Computed values

Fe2PtNi (Pmmm) by PBEsol → K<sub>0</sub> 222 GPa
HfWSiGeO8 (Imm2) by SevenNet-0 (machine-learned potential) → K<sub>0</sub> 230 GPa
ordered Hg<sub>0.25</sub>Zn<sub>0.75</sub>S (P3m1) by PBEsol → K<sub>0</sub> 72 GPa
Hf<sub>2</sub>VN<sub>3</sub> (I4/mmm) by PET-OMat-S (machine-learned potential) → K<sub>0</sub> 246 GPa
LiAlS2 (R-3m) by optB88-vdW → K<sub>0</sub> 64 GPa
hexagonal tantalum diboride by PBEsol → K<sub>0</sub> 320 GPa [observed: bulk modulus 336.3 GPa (AlB2-type hexagonal, powder, equation of state from high-pressure X-ray diffraction)]
ordered AlAs<sub>0.5</sub>Sb<sub>0.5</sub> (R3m) by WC → K<sub>0</sub> 61 GPa
Pt3NiGeSi3 (Pm) by MACE-MPA-0 (machine-learned potential) → K<sub>0</sub> 171 GPa
MoHfSe2Te2 (P2/m, #10) by MACE-MPA-0 (machine-learned potential) → K<sub>0</sub> 27 GPa
Hf3ZrCN3 (R3m) by PET-OMat-S (machine-learned potential) → K<sub>0</sub> 238 GPa
RuNiAg<sub>2</sub> (P4/mmm) by PET-OMat-S (machine-learned potential) → K<sub>0</sub> 132 GPa
ordered Ge<sub>0.25</sub>Si<sub>0.75</sub>O<sub>2</sub> (P2/m) by MACE-MPA-0+D3(BJ) (machine-learned potential) → K<sub>0</sub> 275 GPa
Fe<sub>2</sub>Pt<sub>3</sub>Ni<sub>3</sub> (P-4m2) by PET-OMat-S (machine-learned potential) → K<sub>0</sub> 115 GPa
ScGaO<sub>3</sub> (R32) by SevenNet-l3i5 (machine-learned potential) → K<sub>0</sub> 181 GPa
BaSr<sub>2</sub>Mn<sub>3</sub>O<sub>9</sub> (P-3m1) by PET-OMat-S (machine-learned potential) (remark: not the ground state) → K<sub>0</sub> 114 GPa
PdCd<sub>3</sub> (Pm-3m), on the lattice of ZrCd3 by PBE → K<sub>0</sub> 40 GPa
ordered YIn<sub>0.5</sub>Al<sub>0.5</sub>N<sub>2</sub> (P3m1) by PBEsol → K<sub>0</sub> 129 GPa
HfTaGe<sub>2</sub> (P4/mmm) by PBEsol → K<sub>0</sub> 146 GPa
SnZn<sub>2</sub>SeTe<sub>2</sub> (P-3m1) by PET-OMat-S (machine-learned potential) → K<sub>0</sub> 51 GPa
TiMg (Pm-3m) by r2SCAN → K<sub>0</sub> 74 GPa
RuCo<sub>2</sub>PtSi<sub>8</sub> (R3m) by PET-OMat-S (machine-learned potential) → K<sub>0</sub> 150 GPa
B20 CoSi (P213) by PET-MAD-S 1.6 (machine-learned potential) → K<sub>0</sub> 212 GPa [observed: bulk modulus 207 GPa]
half-Heusler ZrCoAs by r2SCAN → K<sub>0</sub> 165 GPa
rocksalt zinc oxide (Fm-3m) by PBE → K<sub>0</sub> 166 GPa [observed: bulk modulus 202.5 GPa (powder, 300 K, high-pressure X-ray diffraction)]
cubic zirconium monophosphide by PBE → K<sub>0</sub> 140 GPa
SC16 aluminum arsenide by r2SCAN → K<sub>0</sub> 74 GPa [observed: AlAs (zincblende, F-43m): bulk modulus 77 GPa]
ScInSi2O7 (C2) by SevenNet-0 (machine-learned potential) → K<sub>0</sub> 150 GPa
TiPtSi (F-43m) by PBE+SOC → K<sub>0</sub> 166 GPa
Al<sub>3</sub>As<sub>2</sub>Sb (C222) by PET-OMat-S+D3(BJ) (machine-learned potential) → K<sub>0</sub> 66 GPa
MgGa3 (Pm-3m), on the lattice of LuGa3 by MACE-MPA-0 (machine-learned potential) → K<sub>0</sub> 47 GPa
TaTiSi<sub>2</sub> (R-3m) by MACE-MPA-0 (machine-learned potential) → K<sub>0</sub> 125 GPa
Ca<sub>3</sub>SeTe<sub>2</sub> (P-6m2) by PBEsol → K<sub>0</sub> 43 GPa